First-principles data

PBEsol+DMFT predicts that PbMnZnF6 (P312) (on the lattice of BaMnZnF6) has a calculated E_gap of 5.59 eV.
HSE predicts that BiInO3 (P2/m) has a calculated lowest direct bandgap of 2.747 eV.
r2SCAN+D3(BJ) gives C2H6O6 (P2_1/c) (under an applied pressure of 3 GPa) a conduction-band effective mass of 3.95 mₑ.
PET-OMat-S (machine-learned potential) predicts that Co4In3Sn3 (P2/c) has a lowest Γ-point phonon frequency excluding acoustic modes (imaginary reported as negative) of 49.86 cm⁻¹.
r²SCAN gives Ni6Zn2N (P4/mmm) a volume per atom of 10.7 A^3/atom.
SevenNet-l3i5 (machine-learned potential) predicts that CaRhBr6 (R-3) has a shear modulus (VRH average) of 8.99 GPa, a Hill-averaged Young's modulus of 23.73 GPa, a stiffness matrix element C11 of 32.92 GPa, a stiffness matrix element C12 of 13.17 GPa, a stiffness matrix element C13 of 17.89 GPa and a stiffness matrix element C33 of 34.67 GPa.
r²SCAN gives Ti2Si2O7 (C2/m) (under uniaxial strain of +2.25% in the [010] direction, other dimensions fixed) (remark: doubtful: it relaxed to a cell whose proportions differ from the given one's by over 8%) a maximum spin magnetic moment on a single atom of 0.909 Bohr magnetons, a strain energy of 3.377 meV/atom and a σ (uniaxial, tension positive) of 4.883 GPa.
GGA-PBEsol predicts that WRh3 (I4/mmm) has a formation energy of -0.25 eV atom⁻¹.
r²SCAN predicts that Ga3Al5As3Sb5 (R3m) (remark: doubtful: the gap is so narrow that the bands may be crossed or inverted) has a calculated E_gap of 0.07 eV.
GGA-PBEsol predicts that TaCo5 (P-62m) has a density of states within about 0.2 eV of the Fermi energy of 1.048 states/eV per atom, a spin polarisation of the electronic states near the Fermi level of -31.88 % and a maximum spin magnetic moment on a single atom of 0.945 Bohr magnetons.
HSE gives Ir2In5 (C2/c) a density of states within about 0.4 eV of the Fermi energy of 0.212 states/eV per atom.
r²SCAN gives BaSc4O7 (Pmmn) a volume per atom of 15.3 A^3/atom.
r²SCAN gives Ca3ScAu4 (P4/mmm) a formation energy of -0.83 eV atom⁻¹.
TPSS gives cubic perovskite KNiF3 (under biaxial strain of -1.5% in the (001) plane) a maximum spin magnetic moment on a single atom of 1.596 Bohr magnetons. In the lab, unstrained KNiF3 (perovskite, Pm-3m) shows an ordered moment of 1.9 μB (for Ni, neutron diffraction).
optB88-vdW predicts that cubic perovskite SrWO3 (remark: doubtful: it includes the strain energy of another functional's geometry) has a formation energy of -2.79 eV atom⁻¹.
SG4 gives MgZn3SeTe3 (R3m) a formation energy of -0.54 eV atom⁻¹.
DFT-LDA gives La2FeRhO6 (R-3) (remark: doubtful: it includes the strain energy of another functional's geometry) a formation energy of -2.51 eV atom⁻¹.
GGA-PBEsol gives Au3AlSbBi (P2_1/m) a formation energy of -0.14 eV atom⁻¹.
r²SCAN gives V8Au (I4/mmm) (under uniaxial strain of +2% in the [001] direction, other dimensions fixed) a density of states within about 0.2 eV of the Fermi energy of 0.976 states/eV per atom and a σ (uniaxial, tension positive) of 5.413 GPa.
r2SCAN+rVV10 gives Ta4Os2NiPdSn4 (I-4) (+3% biaxial strain in the (001) plane, other dimensions held) (remark: doubtful) a direction-averaged hole mass mh (harmonic mean) of 0.845 mₑ.
r2SCAN+rVV10 predicts that PdS2O5 (C2/c) (under biaxial strain of +1.2% in the (010) plane) has a volume per atom of 14.1 A^3/atom.
HSE gives Au4Si2TeSe5 (Cm) (same cell size and shape as Ag4Si2TeSe5) a calculated lowest direct bandgap of 0.358 eV.
BLYP gives Mg2FeH6 (Fm-3m) (remark: without LO-TO splitting) a maximum zone-center phonon frequency (no LO-TO splitting) of 1936 cm⁻¹. When it is measured, the highest zone-centre phonon is 1873 cm⁻¹ (Raman and inelastic neutron scattering).
SOGGA predicts that TiSn3S7Te (P3m1) (remark: doubtful: it includes the strain energy of another functional's geometry) has a formation energy of -0.57 eV atom⁻¹.
HSE gives NaLaTl2I6 (R3) a calculated E_gap of 4.07 eV.
PBEsol+DMFT predicts that CoPd2Zn (P4mm) (under biaxial strain of -0.75% in the (001) plane) has a maximum long-time d-shell magnetic moment in the paramagnetic phase of 1.515 Bohr magnetons, a largest instantaneous d-shell moment m_inst of 1.795 Bohr magnetons and a QP mass enhancement of 6.667.
PET-OMAD-S (machine-learned potential) gives CuGa2Te4 (I-42m) (started as Fmm2) (remark: without LO-TO splitting) a maximum zone-center phonon frequency (no LO-TO splitting) of 224 cm⁻¹.
SevenNet-0 (machine-learned potential) gives In3Ga2P3Sb2 (Imm2) (remark: without LO-TO splitting) a maximum zone-center phonon frequency (no LO-TO splitting) of 300 cm⁻¹.
PET-OMat-S (machine-learned potential) gives ScIrSi3 (I4mm) a formation energy of -0.63 eV atom⁻¹.
MACE-MPA-0 (machine-learned potential) predicts that BaSrZr2O6 (R3m) (at 20 GPa) has a volume per atom of 13.6 A^3/atom.
AM05 gives Sn3Si4Ge7 (R3m) (R3m order with 43% unlike pairs) a formation energy of 0.08 eV atom⁻¹.
GGA-PBEsol gives LiHSe (Pmc2_1) a volume per atom of 17.7 A^3/atom.